{"formula": "LaHf2N3", "sg": "P-3m1", "xc": "DFT-r2SCAN", "shear modulus [GPa]": 147, "Young's modulus E [GPa]": 356}
{"formula": "CuNaSe", "sg": "No. 129", "xc": "DFT-r2SCAN", "bulk modulus B [GPa]": 46}
{"formula": "Al5LiSb4Te2", "sg": "No. 5", "xc": "r²SCAN+rVV10", "mean atomic volume [Å3/atom]": 29.2}
{"formula": "Ba23HgSb8B8O24", "sg": "No. 156", "xc": "a learned potential, harmonic, on a structure that the potential relaxed and DFT didn't", "minimum optical mode frequency at Γ from a machine-learning force field (MLFF, imaginary modes negative) [1/cm]": 42, "highest Γ-point phonon frequency without LO-TO splitting (machine-learning potential) [1/cm]": 1289, "minimum phonon frequency over cell-doubling q-points with a machine-learned interatomic potential (negative values denote imaginary frequencies) [1/cm]": 23, "MLIP minimum phonon frequency ω_min (negative if imaginary, otherwise 0) [1/cm]": 0, "upper limit of the phonon spectrum predicted by an ML potential [1/cm]": 1290, "mean phonon frequency ⟨ω⟩ (MLIP) [1/cm]": 317}
{"formula": "TaErCa2O6", "sg": "No. 7", "xc": "HSE06, of the electrons alone, at long wavelengths", "optical index n": 1.931, "double refraction": 0.046}
{"formula": "AlCoY", "sg": "No. 62", "xc": "DFT-PBEsol", "mass density [g/cc]": 5.61, "energy above the lowest-energy combination of other phases [meV/atom]": 18, "density of states at the Fermi level [per eV per atom]": 0.68}
{"formula": "K3SnBS5", "sg": "P-1", "xc": "r²SCAN+rVV10", "mean atomic volume [Å3/atom]": 27.3}
{"formula": "Pd3Fe7", "sg": "No. 12", "case": "transition: Curie", "xc": "r²SCAN linear response, Monte Carlo", "Curie point from linear-response theory [K]": 1479}
{"formula": "NiPtPb3", "sg": "Pnma", "xc": "DFT-PBEsol", "magnetic moment per atom [Bohr magnetons per atom]": 0.00}
{"formula": "GaY3S2", "sg": "No. 71", "xc": "DFT-r2SCAN", "formation energy from the elements [eV/atom]": -1.79}
{"formula": "Mo3Zn2O8", "sg": "No. 186", "xc": "DFT-r2SCAN", "mean atomic volume [Å3/atom]": 11.0, "measured": "volume 11.00 Å³/atom (18 K, diffraction)"}
{"formula": "SnZnS2Cl2", "sg": "No. 164", "xc": "DFT-HSE06", "calculated energy band gap [eV]": 2.46}
{"formula": "Mo6Mg3Rb2O16", "sg": "No. 164", "xc": "DFT-r2SCAN", "mass density [g/cc]": 5.08, "energy above the lowest-energy combination of other phases [meV/atom]": 45, "energy of cohesion [eV/atom]": 5.48}
{"formula": "Au4Ge3P5", "sg": "P1", "xc": "DFT-r2SCAN", "bulk modulus B [GPa]": 90}
{"formula": "Co2NiIr", "sg": "Cmcm", "case": "(001) surface", "xc": "DFT-r2SCAN", "remark": "on (001), C next to Ir, H to Co, Ir and Ni", "energy of dissociatively adsorbed CH4 with adjacent fragments, using the r²SCAN functional [eV]": -0.17}
{"formula": "half-Heusler ScPtSb", "sg": "F-43m", "case": "(100) surface", "xc": "r²SCAN+rVV10", "surface energy per unit area [J/m2]": 1.63}